DFT results

Formula, Space group, Case, Method, Remark, Largest spin moment on one atom [μB], observed
BaSrTi2O6, Cm, "phosphorus-on-oxygen substitution (site 3 of 4), 8.33% P", DFT-PBEsol, -, 0.315, -
YAlO3, Imma, "zirconium-on-yttrium substitution, 1 in 8", DFT-PBEsol, doubtful, 0.330, -
VNbO4, I-4m2, "(100) surface, 5.8 Å film", DFT-PBE, -, 1.517, -
O3-type NaCrS2, -, -, BLYP, -, 2.885, "ordered moment 3 μB (O3-type layered, rhombohedral, for Cr, quoted experimental value)"
Ba2NbRuO6, Fm-3m, -, DFT-r2SCAN, -, 0.639, -
Ni23B6, Fm-3m, "neutral B vacancy, 29-atom cell", DFT-r2SCAN, -, 0.958, -
LaY3O6, P3m1, "zirconium-on-yttrium substitution (site 1 of 3), 1 in 12", r2SCAN+D3(BJ)-ATM, -, 0.154, -
B1 GdN, -, -, DFT-r2SCAN, -, 6.795, "GdN (Fm-3m): ordered moment 7 μB (film, 79.4 nm, for Gd, SQUID saturation magnetisation)"
rhombohedral BiFeO3, R3c, -, PBE+rVV10L+U, -, 4.270, "ordered moment 3.8 μB (for Fe, approximate)"
Rb2MnTe2, C2/c, -, RPBE, -, 4.368, -
ordered Ge0.75Si0.25O2, C2/m, "bismuth-on-germanium substitution (site 1 of 2), 1 in 9", DFT-PBE, -, 0.195, -
BaSrTiMnO6, Pmmm, -, rSCAN, -, 2.732, -